DFT results

GGA-PBE run on Al1 K1 Pt3 Si1 (space group P-6m2, #187) finished: volume = 18 Å³/atom
r2SCAN+rVV10, for one domain at 0 K run on wurtzite MgSe (space group P63mc) finished: size of the longitudinal piezoelectric coefficient d along c = 11.1 pC/N
r²SCAN run on Ce1 O7 P2 (space group Pca2_1, #29) finished: electronic permittivity = 3.36, lowest optical vibration at Γ = 22 cm⁻¹, highest vibration at Γ, with the longitudinal shift = 1211 cm⁻¹, mean frequency of the polar vibrations = 226 cm⁻¹
HSE run on Bi2 Cd1 S4 (space group Fd-3m, #227) finished: theoretical band gap = 1.5 eV
r2SCAN+D4 run on Bi4 Cd2 I2 O7 (space group P2_1, #4) finished: formation energy = -1.2 eV/atom
r²SCAN run on Br1 Cs1 F1 (space group I4/mmm, #139) finished: electronic permittivity = 2.77, lowest optical vibration at Γ = 32 cm⁻¹, highest vibration at Γ, with the longitudinal shift = 280 cm⁻¹, lowest polar vibration = 63 cm⁻¹, static birefringence = 1.89
isotropic Eliashberg theory in PBEsol run on antiperovskite Ca3GeN finished: superconducting temperature by isotropic Eliashberg theory = 0.4 K
DD-r2SCANH with spin-orbit coupling run on scheelite zirconium germanate finished: theoretical band gap = 6.7 eV
r²SCAN run on CoMoN2 (space group P63/mmc), no spin finished: density = 8.47 g/cm³, cohesive energy = 5.23 eV/atom, states at Fermi level = 0.483 per eV per atom
r²SCAN run on LiReO4 (space group I41/a) finished: theoretical least direct gap = 4.06 eV
HSE run on Rb2PtI6 (space group Fm-3m) finished: theoretical least direct gap = 1.05 eV [measured: band gap 1.33 eV (powder)]
r2SCAN+rVV10 run on In1 La3 Se3 Sr1 (space group Pm-3m, #221) finished: magnetic moment = 0.0 μB/atom
r2SCAN, with a core hole run on Ar1 H2 Se4 Ti1 (space group Pmn2_1, #31), element: Se finished: mean Se 3d5/2 binding energy with a core hole = 54.33 eV, range of the Se 3d5/2 binding energies over the sites = 1.74 eV
r2SCAN, of the electrons alone, at long wavelengths run on RbNa2B3O6 (space group Cc) finished: refractive index = 1.520, birefringence = 0.095
PBE, for the best-conducting or the mean polarisation run on SrPd2Bi2 (space group P4/nmm), wavelength: 633, thickness: 10 finished: energy of the lowest plasmon for the best-conducting or the mean polarisation = 10.14 eV
PBEsol, quasi-harmonic to first order run on TbCd (space group Pm-3m) finished: mean linear thermal expansion from 300 to 1000 K by PBEsol = 11.4 10⁻⁶/K, mean linear thermal expansion at 300 K by PBEsol = 11.4 10⁻⁶/K, mean Grüneisen parameter at 300 K by PBEsol = 1.28, thermal pressure coefficient at 300 K by PBEsol = 2.14 MPa/K